| compound | symmetry | measured | method | atomic volume [Å3/atom] |
|---|---|---|---|---|
| Al<sub>2</sub>NP | P3m1 | - | DFT-LDA | 14.6 |
| dhcp Al | - | Al (Fm-3m): volume = 16.41 Å³/atom (diffraction) | PBE+D3(BJ) | 15.8 |
| TaN | I41md | TaN (P6/mmm): volume = 11.28 Å³/atom (diffraction) | GGA-PBEsol | 10.7 |
| wurtzite AlP | P6<sub>3</sub>mc | - | GGA-PBEsol | 20.4 |